Calculated properties

Ti2Ta3 [C2/m] | SevenNet-0 (machine-learned potential) | atomic volume 17.9 Å³/atom
Zn-Co-Ga compound ZnCo$_{2}$Ga [Fm$\bar{3}$m, no. 225] | PET-OMat-S (machine-learned potential) | atomic volume 11.9 Å³/atom
IrSbTe [Pmn21] | DFT-PBEsol | atomic volume 22.8 Å³/atom
Au2In2SnSb [P-4m2] | DFT-PBEsol | atomic volume 24.4 Å³/atom
WMo3S6Te2 [P3m1], -1.2% biaxial strain in the (0001) plane | r2SCAN+rVV10 | atomic volume 19.4 Å³/atom
NiZrO$_{3}$ (nickel zirconium oxide) [R$\bar{3}$, no. 148], +1% biaxial strain parallel to (10$\bar{1}$0) | DFT-r2SCAN | atomic volume 11.5 Å³/atom
Zn3Se2Te [C222] | PET-OMat-S+D3(BJ) (machine-learned potential) | atomic volume 22.0 Å³/atom
AlAsGaSb [Pmm2, no. 25], -0.8% biaxial strain parallel to (001) | MACE-MPA-0 (machine-learned potential) | atomic volume 26.3 Å³/atom
lead(IV) sulfide [Pa$\bar{3}$, no. 205] | r2SCAN+rVV10 | atomic volume 27.2 Å³/atom
Ni-Cu-Sn compound NiCu$_{2}$Sn [P4/mmm, no. 123] | DFT-r2SCAN | atomic volume 13.5 Å³/atom [experimental value: NiCu2Sn (Fm-3m): volume = 13.26 Å³/atom (diffraction)]
RbCu4S3 [P4/mmm] | PET-OMat-S (machine-learned potential) | atomic volume 18.3 Å³/atom
Nb4VCrC2N4 [Cm] | HISS | atomic volume 10.0 Å³/atom
Sr2Ca2Bi2S [I4/mmm] | DFT-PBEsol | atomic volume 33.0 Å³/atom
Ge$_{3}$Si$_{5}$ [R3m, no. 160] | DFT-HSE06 | atomic volume 21.1 Å³/atom
TaW$_{2}$N$_{3}$ (tantalum tungsten nitride) [P6$_{3}$mc, no. 186] | MACE-MPA-0 (machine-learned potential) | atomic volume 12.0 Å³/atom
C$_{4}$MoSi$_{3}$ [P3m1, no. 156] | MACE-MPA-0 (machine-learned potential) | atomic volume 11.0 Å³/atom